First-principles data

With SevenNet-l3i5 (machine-learned potential), we obtain for Ca2Ir4InSi3 (P-4m2) a shear modulus (VRH average) of 28.38 GPa, a Young's modulus (Voigt–Reuss–Hill average) of 79.82 GPa, a c11 of 183.8 GPa, a c12 of 123.3 GPa, a c13 of 120.2 GPa and a c33 of 182.8 GPa.

Calculations on tetragonal PbTiO3 (P4mm) with HISS (remark: doubtful) yield an electron band mass of 1.06 m₀.

Calculations on Ta6MoW4Cu (Imm2) with BEEF-vdW yield a computed electronic band gap of 0.00 eV.

With PET-OMAD-S (machine-learned potential), we obtain for HgBe4S2Te3 (R3m) a c44 of 26.89 GPa, a Voigt-Reuss-Hill Poisson ratio ν_VRH of 0.298, a longitudinal acoustic velocity (polycrystalline average) of 4.278 km/s, a polycrystalline transverse sound velocity of 2.296 km/s and a Debye temperature derived from elastic moduli of 278.3 K.

Calculations on CuMnGaS3 (P1) (90° spin spiral) with DFT-PBEsol yield a computed electronic band gap of 0.23 eV.

With DFT (LDA), we obtain for GeSe (P6_3/mmc) (+2.4% isotropic strain within the (10-10) plane) an electronic density of states near the Fermi level (within about 0.2 eV) of 0.252 states/eV per atom, a Fermi-surface average of vF of 5.583 10⁵ m/s, a strain energy Es of 8.788 meV/atom and a direction-averaged in-plane stress σip (positive for tension) of 2.732 GPa.

Calculations on Hf2FeIr (P4/mmm) with DFT-PBEsol yield an electronic density of states near the Fermi level (within about 0.2 eV) of 0.550 states/eV per atom, a Fermi-surface average of vF of 5.442 10⁵ m/s, a DOS spin polarization near EF of 45.04 %, a maximum atom-resolved spin moment of 1.037 Bohr magnetons, an E_MCA/V (easy axis positive) of -0.189 MJ/m³ and a mL (most magnetic element) of 0.020 Bohr magnetons.

With rev-vdW-DF2, we obtain for W3Se5Te (Cm) an average distance from the W site to its 6 nearest neighbors of 2.579 Å.

Calculations on LaAu2Zn2 (I4/mmm) with MACE-MPA-0 (machine-learned potential) yield a mean atomic volume of 21.2 Å³ per atom.

Calculations on LiNiI4 (P2/m) with r2SCAN-L yield a net magnetization of 0.19 μB per atom.

With PET-MAD-S 1.6+D3(BJ) (machine-learned potential), we obtain for NaCdInCl6 (P312) a shear modulus (VRH average) of 11.11 GPa, a Young's modulus (Voigt–Reuss–Hill average) of 29.30 GPa, a c11 of 50.60 GPa, a c12 of 26.90 GPa, a c13 of 16.43 GPa and a c33 of 32.21 GPa.

With PBEsol+SOC, we obtain for LaSb (P4/mmm) (lattice fixed to that of PuSb) a computed electronic band gap of 0.00 eV. As measured, unstrained LaSb (NaCl type, Fm-3m) has a band gap of 0 eV (a metal, no gap).

With vdW-DF-cx, we obtain for Y3Li4Ge4 (Immm) an electronic density of states near the Fermi level (within about 0.4 eV) of 0.255 states/eV per atom.

With hybrid DFT (HSE06), we obtain for Cs2RbBiF6 (Fm-3m) a density ρ of 4.620 g/cc, a mean NN distance of 2.549 Å, a unit-cell parameter a of 9.897 Å and an average distance from the Bi site to its 6 nearest neighbors of 2.255 Å. In the lab, it shows a = 9.72 Å (diffraction).

Calculations on Li2MgCl2Br2 (Cmmm) with DFT-PBEsol yield an electron band mass of 0.33 m₀.

With hybrid DFT (HSE06), we obtain for NiCu4Al2 (R-3m) (+2.4% [11-20] uniaxial strain) a computed electronic band gap of 0.00 eV.